When GeSi3 (P-4m2) is calculated with r²SCAN, the theoretical VBM–CBM gap is 0.56 eV.

When SrGdAgGe3 (Fddd) is calculated with PBE+U, the heat of formation is -0.51 eV/atom.

We ran PET-MAD-S 1.6 (machine-learned potential) on Ta3Al5 (Pmmm) (remark: without LO-TO splitting) and found that its highest-frequency Γ mode without LO–TO splitting is 364 cm-1.

We ran PBE+U on LiLaCr2O6 (Pmc2_1) and found that its heat of formation is -2.52 eV/atom.

We ran PBEsol on Pb2ZrTiO6 (PZT 50/50) (Pmm2) ((001) biaxial strain, ε_∥ = +1%, ε_⊥ = 0) (remark: without LO-TO splitting) and found that its highest-frequency Γ mode without LO–TO splitting is 701 cm-1.

When KLaTi2O6 (Cm) is calculated with PBE0, the theoretical VBM–CBM gap is 4.29 eV.

We ran PBEsol on MnFe2CoGe2 (P3m1) and found that its heat of formation is -0.19 eV/atom.

When ordered HgS0.5Se0.5 (P-4m2) (ε_[001] = -0.5%, uniaxial) is calculated with PBE, the V/N is 29.4 A^3/atom.

When CoPd (P-6m2) (ε = +2.4% along [11-20], all other strain components zero) is calculated with LDA, the density of states N(E) averaged over approximately E_F ± 0.2 eV is 1.094 states/eV per atom, the Fermi velocity averaged over the Fermi surface is 3.126 10⁵ m/s, the spin polarization around the Fermi energy is -73.94 % and the maximum spin magnetic moment on a single atom is 1.907 Bohr magnetons. As measured, unstrained Co0.5Pd0.5 (alloy, Fm-3m) has an ordered moment of 1.97 μB (for Co, magnetic diffuse neutron scattering).

We ran PBE+D3 on zinc-blende indium nitride and found that its bulk modulus B_0 is 128 GPa. In experiments on InN (wurtzite, P63mc), the bulk modulus is 125 GPa (X-ray diffraction).

When Ti3V2Ge3 (P63/mcm) (-0.8% uniaxial strain along [0001]) is calculated with r²SCAN, the a-axis lattice constant is 7.436 Å, the lattice constant c is 4.992 Å, the D_calc is 6.438 g/cc, the nearest-neighbor distance averaged over all atoms is 2.549 Å, the shortest V nearest-neighbour distance is 2.496 Å and the longest V–neighbour distance in the first coordination sphere is 2.605 Å.

We ran revTPSS on LaBiRu2O6 (R3) (remark: doubtful: it includes the strain energy of another functional's geometry) and found that its heat of formation is -1.53 eV/atom.

When HfSnS4 (P-3m1) (ε_biax = -1.2% in the (0001) plane) is calculated with PBE+D3(BJ) (remark: without LO-TO splitting), the highest-frequency Γ mode without LO–TO splitting is 362 cm-1.

When ScNbPS2 (R3m) is calculated with PBE+D3(BJ), the V/N is 18.6 A^3/atom.

When HfGeO4 (hafnium germanate) (Pnc2) is calculated with LDA (remark: doubtful: it relaxed to a cell whose proportions differ from the given one's by over 8%), the heat of formation is -2.94 eV/atom.

We ran MACE-MPA-0+D3(BJ) (machine-learned potential) on 1T-hafnium diselenide (P-3m1) and found that its bulk modulus B_0 is 31 GPa.